Calculations on MnS [R-3m] with LDA yield an elastic stiffness c33 of 149.2 GPa, an elastic stiffness c44 of 56.46 GPa, a Poisson's ratio from the Hill-averaged bulk and shear moduli of 0.264, a longitudinal wave speed c_L in a polycrystal of 5.901 km/s, a v_t (polycrystal) of 3.344 km/s and a Θ_D (elastic) of 445.5 K. As measured, MnS (NaCl type, Fm-3m) has a Debye temperature of 420 K (from elastic constants).
Calculations on a 2D slab of ScSbSe2Te with r2SCAN (remark: doubtful) yield an electron affinity (EA) of 4.07 eV.
Calculations on rocksalt ZnO [Fm-3m] with PBE+D3(BJ) yield a heat of formation of -1.34 eV/atom. In the lab, ZnO (zincite, P63mc) shows a formation enthalpy of -348.28 kJ/mol, or -1.8048 eV/atom (298 K).
Calculations on Sn4PbGeS6 [C2/m] with LDA yield a heat of formation of -0.50 eV/atom.
With rVV10, we obtain for 1T-WTe2 a density of 9.074 g/cm3, an average distance from each atom to its closest neighbor of 2.780 Å, an a of 3.591 Å, a lattice parameter c of 7.194 Å and a d_min(W–any atom) of 2.780 Å. Measurements on WTe2 (Pmn21) find a density of 9.4 g/cm³.
With PBEsol, we obtain for Mg3Pd3As4 [P-43m] (on the lattice of Mg3Cu3As4) an average distance from each atom to its closest neighbor of 2.487 Å and a Pd-site bond length averaged over the 4 nearest neighbours of 2.402 Å.
Calculations on m-HfO2 ((001) biaxial strain, ε_∥ = +3%, ε_⊥ = 0) with HSE06@PBE yield a calculated electronic band gap of 5.80 eV. Experiment gives unstrained HfO2 (monoclinic, P21/c) a band gap of 5.8 eV.
Calculations on W2ZnMgO8 [P2] with optB88-vdW yield a m_e* of 1.68 m_e.
With HSE06@PBE, we obtain for Sn2BiNbO6 [Pmm2] (on the lattice of Pb2BiNbO6) a calculated electronic band gap of 2.63 eV.
Calculations on Sn5CdSe6 [Cmm2] (uniaxial strain ∥ [010]: +1%, transverse dimensions constant) with LDA yield a calculated electronic band gap of 0.00 eV.
Calculations on PtNi [P-6m2] (uniaxial [0001] strain of +1.2%) with MEAM (force field) yield an elastic strain energy of 1.337 meV/atom and a uniaxial stress (tension positive) of 2.691 GPa.
Calculations on Ge2NF [Aem2] with PBEsol (remark: doubtful: it includes the strain energy of another functional's geometry) yield a heat of formation of -0.43 eV/atom.
With SCAN, we obtain for Zn2Ge2AsP3 [C2] (at 6 GPa) a calculated smallest direct gap of 1.386 eV.
With PBE+D3(BJ), we obtain for Al4Te2SeS [P3m1] (-3% biaxial strain in the (0001) plane) an ε_⊥ (normal to the (0001) plane) of 1.575 %.
With PET-OMat-S (machine-learned potential), we obtain for Hf3TiN4 [C2/m] (+1.5% biaxial strain in the (010) plane, other dimensions held) an elastic strain energy of 8.901 meV/atom and an avg. in-plane stress (+ = tension) of 8.139 GPa.
With PBE, we obtain for ordered InAs0.5Sb0.5 [R3m] (uniaxial [1-100] strain of -1%) a volume per atom of 33.2 Å^3/atom.
Calculations on CsCl-type AuLi [Pm-3m] with PBEsol yield a DOS near E_F (about ±0.2 eV) of 0.251 states/eV per atom.
Calculations on SnSi3O8 [C2/m] (+1.5% shear strain between [100] and [010]) with HSE06@PBE yield a calculated smallest direct gap of 5.015 eV.
Calculations on AlBN2 [R3m] (at 5 GPa) with PBEsol yield a lowest zone-center optical phonon frequency (negative if imaginary) of 299.9 cm^-1, an average electronic part of the relative permittivity of 4.856, a directionally averaged long-wavelength refractive index of 2.204 and a n_e − n_o of -0.009.
With PBE, we obtain for ScLuY2O6 [P3m1] (P3m1 ordered phase, 30% dissimilar pairs) a total energy with respect to the P3m1 configuration with 20% unlike-atom pairs of 0.161 meV/atom.
With PBEsol, we obtain for BaB6 [Pm-3m] (-2.4% biaxial strain in the (110) plane) (remark: doubtful; without LO-TO splitting) a maximum zone-center phonon frequency (no LO-TO splitting) of 1204 cm^-1.
Calculations on AlGaIn2As4 [P-4m2] with PBE yield a polycrystalline shear modulus in the Voigt-Reuss-Hill approximation of 30.72 GPa, a Young's modulus (Voigt–Reuss–Hill average) of 77.60 GPa, an elastic stiffness c11 of 100.9 GPa, an elastic stiffness c12 of 23.18 GPa, an elastic stiffness c13 of 40.20 GPa and an elastic stiffness c33 of 81.84 GPa.
Calculations on SnSi5 [Imm2] (with the lattice vectors of GeSi5) with LDA yield a calculated electronic band gap of 0.16 eV.
Calculations on Bi2Li2SO3 [Imm2] with PBE+D3(BJ) yield a lowest zone-center optical phonon frequency (negative if imaginary) of -87.44 cm^-1.
Calculations on NbTaSc2O8 [P2] with MACE-MPA-0+D3(BJ) (machine-learned potential) yield a lowest zone-center optical phonon frequency (negative if imaginary) of 112.5 cm^-1.
With revPBE, we obtain for ordered Mg0.5Zn0.5O [R-3m] a calculated smallest direct gap of 3.052 eV. In the lab, Mg0.5Zn0.5O (alloy, P63mc) shows a band gap of 4.5 eV (film).
Calculations on a sheet of HfNbSe3Te with rSCAN yield a DOS near E_F (about ±0.2 eV) of 0.428 states/eV per atom.
With r2SCAN, we obtain for WTi2ReS8 [P-6m2] a total magnetic moment per atom of 0.07 μB per atom.
With PET-OMat-S (machine-learned potential), we obtain for VNbO4 [I4_1md] a lowest zone-center optical phonon frequency (negative if imaginary) of 68.51 cm^-1.
Calculations on Nb2W3 [Fmmm] (-1.5% biaxial strain in the (001) plane) with PBEsol yield a DOS near E_F (about ±0.2 eV) of 0.494 states/eV per atom, an elastic strain energy of 10.09 meV/atom and an avg. in-plane stress (+ = tension) of -6.689 GPa.
Calculations on EuGd2O3 [Imm2] (uniaxial [100] strain of +3%) with r2SCAN yield a total magnetic moment per atom of 0.00 μB per atom.
With PBE+D3(BJ), we obtain for PbSiBr6 [C2] a mean distance between the Br site and its first-shell neighbors of 2.431 Å.